Compound & Space group & Case & Method & Remark & Computed bandgap [eV] & experiment \\
\hline
4H-SiC & P63mc & started as P63mc (form 2) & HSE06 & - & 3.19 & band gap 3.26 eV (4H, indirect) \\
ScNbO4 & P21 & on the lattice of YNbO4 & PBE & - & 2.62 & ScNbO4 (P2/c): optical gap 4.8 eV (from a fit with excitons, not a Tauc plot, at room temperature, by diffuse reflectance, on a powder) \\
TiNbSi$_{4}$ & Pmma, No. 51 & -4.5% biaxial strain in the (001) plane, other dimensions held & PBEsol & - & 0.00 & - \\
MnFePtNi$_{9}$ & P4mm, No. 99 & - & PBE & - & 0.00 & - \\
CaPbZrTiO6 & Aem2 & - & r²SCAN & - & 3.10 & - \\
LaYSc2O6 & P4/mmm & - & r²SCAN & - & 3.04 & - \\
In$_{4}$AsPSb$_{2}$ & Pm, No. 6 & +2% uniaxial strain along [100] & PBE & - & 0.00 & - \\
TiSnS4 & Imma & -0.5% uniaxial strain along [010] & PBE & - & 0.00 & - \\
SnPbS2 & P4/nmm & - & PBE & - & 0.00 & SnPbS2 (Pnma): optical gap 1.05 eV \\
barium calcium tungsten oxide & I4/m, No. 87 & - & GLLB-SC & - & 5.31 & band gap 3.6 eV (powder, diffuse reflectance) \\
Be4TeO7 & F-43m & - & HSE06 & - & 2.91 & - \\
PbCu2S2 & I4/mmm & - & PBEsol & - & 0.00 & - \\
Sr$_{3}$ZrTi$_{2}$O$_{9}$ & P$\bar{3}$m1, No. 164 & - & B3LYP & - & 4.04 & - \\
SnGe$_{4}$S$_{2}$Se$_{3}$ & R3m, No. 160 & +2% biaxial strain in the (10-10) plane & PBE & - & 0.27 & - \\
Ta$_{2}$W$_{2}$Ge$_{3}$Si$_{5}$ & Pm, No. 6 & - & PBEsol & - & 0.00 & - \\
AlGa$_{3}$N$_{4}$ & P3m1, No. 156 & - & PBE & - & 2.46 & Al0.25Ga0.75N (alloy, amorphous): optical gap 4.1 eV (film, from transmission cutoff near 300 nm, UV-visible transmission) \\
TiYAl$_{2}$O$_{6}$ & P4/mmm, No. 123 & - & optB88-vdW & - & 0.00 & - \\
HfTi3O8 & Immm & +2.25% biaxial strain in the (001) plane, other dimensions held & HSE06 & - & 3.38 & - \\
CaCu3Zn2 & Cmmm & - & PBE & - & 0.00 & - \\
vacancy-ordered double perovskite cesium hexachlorostannate(IV) & - & +2% biaxial strain in the (001) plane, other dimensions held & PBE0@PBE & - & 4.76 & unstrained Cs2SnCl6 (Fm-3m): optical gap 4.89 eV (powder, diffuse reflectance) \\
W$_{2}$MoSi$_{6}$ & C222, No. 21 & -0.75% biaxial strain in the (001) plane & r²SCAN & doubtful: so small a gap may close between the k-points & 0.03 & - \\
InAlP$_{2}$ & P3m1, No. 156 & on the lattice of GaAlP2 & GW (G0W0 from PBE) & - & 2.04 & Al0.5In0.5P (alloy, F-43m): smallest direct gap 2.61 eV (film, 6e+17 carriers per cm³, p-type cladding layer in laser structure, photoreflectance) \\
ZnIn$_{5}$ & R32, No. 155 & - & LDA & - & 0.00 & - \\
VN & P63/mmc & on the lattice of FeN & PBE & - & 0.00 & unstrained VN (NaCl type, Fm-3m): band gap 0 eV (a metal, no gap) \\
Mg2TeS & P-4m2 & - & PBE0 & - & 3.14 & - \\
BaLiTeF & P4/nmm, No. 129 & -2.4% biaxial strain in the (110) plane & PBE & - & 2.60 & - \\
hexagonal Mg$_{2}$Ni & - & +1% biaxial strain in the (11-20) plane, other dimensions held & r²SCAN & - & 0.00 & - \\
GeSi$_{2}$O$_{6}$ & C2, No. 5 & +1% uniaxial strain along [001] & HSE06@PBE & - & 6.46 & - \\
InGa$_{6}$As$_{7}$ & R3m, No. 160 & - & PBEsol & - & 0.00 & - \\
AlTa & P3m1 & on the lattice of AlW & PBEsol & - & 0.00 & unstrained AlTa (phase not stated): band gap 0 eV (metallic, no gap) \\
CsRbSnF$_{6}$ & P3m1, No. 156 & - & PBEsol & - & 5.56 & - \\
Sn$_{2}$STe & Pm, No. 6 & +1.5% biaxial strain in the (010) plane, other dimensions held & PBEsol & - & 0.00 & - \\